Task: estimate the r²SCAN result for IrPt5 (space group P-3m1, no. 164).
Answer: energy of formation 0.03 eV per atom

Q: What does r²SCAN give for Ca3Al2O6 (space group R-3)?
A: The energy of formation is -3.24 eV per atom.
When Ca3Al2O6 (Pa-3) is measured, the formation enthalpy is -3590 kJ/mol (298 K, thermochemical tables).

Q: What does r²SCAN give for Mg3UN4 (space group P2/c, no. 13)?
A: The energy of formation is -1.26 eV per atom.

Q: What does HSE06 give for Dy2MoO6 (space group C2/c, no. 15)?
A: The energy of formation is -3.02 eV per atom.

Q: What does r²SCAN give for TaW3 (space group Immm)?
A: The energy of formation is -0.09 eV per atom.

Q: What does r²SCAN give for double perovskite Ca3TeO6?
A: The energy of formation is -2.62 eV per atom.

Task: estimate the r2SCAN+rVV10 result for Y3GaO (space group Cmcm, no. 63).
Answer: energy of formation -1.62 eV per atom

Q: What does r²SCAN give for CaPtSn (space group Pnma, no. 62)?
A: The energy of formation is -1.00 eV per atom.

Task: estimate the r²SCAN result for Zn24Ga24AsO24N23 (space group Cm, no. 8).
Answer: energy of formation -1.05 eV per atom

Task: estimate the r²SCAN result for Lu7Ru2S2 (space group Imm2, no. 44).
Answer: energy of formation -0.98 eV per atom

Task: estimate the r²SCAN result for Ba3(PO4)2 (space group R-3m).
Answer: energy of formation -3.15 eV per atom
Experiment gives it a formation enthalpy of -998 kcal/mol (298 K).

Task: estimate the r²SCAN result for CaMgNi4 (space group F-43m).
Answer: energy of formation -0.14 eV per atom

Task: estimate the r²SCAN result for ZrAs (space group P2_13, no. 198).
Answer: energy of formation -1.09 eV per atom

Task: estimate the r2SCAN+rVV10 result for WTeO6 (space group P2_1/c, no. 14).
Answer: energy of formation -1.67 eV per atom

Task: estimate the r2SCAN+rVV10 result for Hf3C2 (space group Fddd, no. 70).
Answer: energy of formation -0.95 eV per atom

Q: What does r²SCAN give for Hf2MoIn (space group P4/mmm, no. 123)?
A: The energy of formation is -0.27 eV per atom.

Q: What does r2SCAN+rVV10 give for NaCu3Te2 (space group R-3m)?
A: The energy of formation is -0.28 eV per atom.

Q: What does r2SCAN+rVV10 give for Ba2ZnS3 (space group Pnma, no. 62)?
A: The energy of formation is -1.98 eV per atom.

Q: What does r²SCAN give for Hf2CuGe2 (space group P4/mbm)?
A: The energy of formation is -0.49 eV per atom.

Task: estimate the HSE06 result for Ba(N3)Cl (space group P2_1/m, no. 11).
Answer: energy of formation -0.92 eV per atom

Task: estimate the r²SCAN result for Sr2FeCrAsO3 (space group P4/nmm).
Answer: energy of formation -2.16 eV per atom

Task: estimate the r²SCAN result for ZrTi2S (space group P4_2/n, no. 86).
Answer: energy of formation -0.88 eV per atom

Q: What does r2SCANh give for Cu7In8SnS16 (space group I-4, no. 82)?
A: The energy of formation is -0.59 eV per atom.

Q: What does r2SCAN+rVV10 give for CoIn24As7Te24 (space group P1)?
A: The energy of formation is -0.34 eV per atom.

Task: estimate the r²SCAN result for Pd3Ge (space group I4/mcm, no. 140).
Answer: energy of formation -0.42 eV per atom

Task: estimate the r²SCAN result for Ca3FeRhO6 (space group R-3c, no. 167).
Answer: energy of formation -2.38 eV per atom

Q: What does r2SCAN+U give for CoPt3O6 (space group Cmmm)?
A: The energy of formation is -0.87 eV per atom.

Task: estimate the r²SCAN result for Nd2Ni2Al (space group Immm).
Answer: energy of formation -0.42 eV per atom

Task: estimate the r2SCANh result for MnAuO2 (space group C2/m).
Answer: energy of formation -1.35 eV per atom

Task: estimate the r²SCAN result for Zr5In2C3 (space group R-3m).
Answer: energy of formation -0.88 eV per atom

Q: What does r²SCAN give for Hf16Mo16(CN)C31 (space group R3m, no. 160) (no spin)?
A: The energy of formation is -0.46 eV per atom.

Task: estimate the r²SCAN result for A15 Ta3Sn.
Answer: energy of formation -0.08 eV per atom